How well do first-principles methods describe D03 Fe3Ga?

Lattice constant a. Calculations give 5.772 Å with r2SCAN+rVV10, 5.794 Å with r2SCAN, 5.766 Å with r2SCAN+D3, 5.66 Å with AM05, 5.911 Å with PBE0, 5.667 Å with PBEsol, 5.942 Å with LAK, 5.899 Å with vdW-DF2, 5.74 Å with optB88-vdW, 5.594 Å with LDA, 5.854 Å with BLYP, 5.815 Å with BEEF-vdW, 5.674 Å with revTPSS and 5.912 Å with HSE06. Measurements give 5.812 Å.